Simulation summary

## HfTiC2 (P4/mmm)
r2SCAN results
DOS within ~0.4 eV of E_F: 0.133 states/eV per atom

## Ti4FeRe3 (Im-3m)
PBEsol results
DOS within ~0.4 eV of E_F: 0.773 states/eV per atom
G_VRH: 99.20 GPa
aggregate Young's modulus Y (VRH): 261.1 GPa
ω_max(Γ) of the simulation cell: 323.5 cm⁻¹
mixing energy relative to TiRe and TiFe in the Pm-3m structure: 26.92 meV per atom
Voigt-Reuss-Hill Poisson ratio ν_VRH: 0.316

## YHg (Pm-3m)
PBEsol results
DOS within ~0.4 eV of E_F: 0.954 states/eV per atom
ω_max(Γ) of the simulation cell: 151.9 cm⁻¹

## TaW3 (#225)
LDA results
DOS within ~0.4 eV of E_F: 0.396 states/eV per atom
mixing energy relative to W and Ta in the Im-3m structure: -99.24 meV per atom

## B2 cobalt aluminide (#221)
PBEsol results
DOS within ~0.4 eV of E_F: 0.489 states/eV per atom
G_VRH: 123.8 GPa
aggregate Young's modulus Y (VRH): 306.4 GPa
C11: 316.1 GPa
C12: 133.2 GPa
C44: 151.7 GPa
expt.: Young's modulus = 300 GPa (B2, 250 K)

## L10 CuPd
PBEsol results
remark: doubtful
DOS within ~0.4 eV of E_F: 0.646 states/eV per atom

## MgSc3B8 (#191)
LDA results
DOS within ~0.4 eV of E_F: 0.292 states/eV per atom

## niobium metal
WC results
remark: doubtful
DOS within ~0.4 eV of E_F: 1.365 states/eV per atom

## Mg3Be (#194)
r2SCAN+D4 results
DOS within ~0.4 eV of E_F: 0.290 states/eV per atom

## tantalum metal (#229)
PBEsol results
DOS within ~0.4 eV of E_F: 1.276 states/eV per atom
G_VRH: 64.71 GPa
aggregate Young's modulus Y (VRH): 175.8 GPa
C11: 278.6 GPa
C12: 170.5 GPa
C44: 73.00 GPa
expt.: shear modulus = 69.2 GPa (bcc), Young's modulus = 185.7 GPa (isotropic), C11 = 266 GPa (single crystal, 298 K, ultrasonic pulse superposition), C12 = 161 GPa (bcc, single crystal, 298 K), C44 = 82.5 GPa (bcc, 298 K)

## L12 CuPt3 (#221)
PBEsol results
DOS within ~0.4 eV of E_F: 0.847 states/eV per atom
G_VRH: 86.41 GPa
aggregate Young's modulus Y (VRH): 233.5 GPa
ω_max(Γ) of the simulation cell: 208.5 cm⁻¹
mixing energy relative to Pt and Cu in the Fm-3m structure: -104.5 meV per atom
Voigt-Reuss-Hill Poisson ratio ν_VRH: 0.351

## Ru3Ir (#221)
PBEsol results
DOS within ~0.4 eV of E_F: 0.961 states/eV per atom
G_VRH: 239.0 GPa
aggregate Young's modulus Y (VRH): 586.7 GPa
ω_max(Γ) of the simulation cell: 165.6 cm⁻¹
mixing energy relative to Ir and Ru in the Fm-3m structure: -67.66 meV per atom
Voigt-Reuss-Hill Poisson ratio ν_VRH: 0.227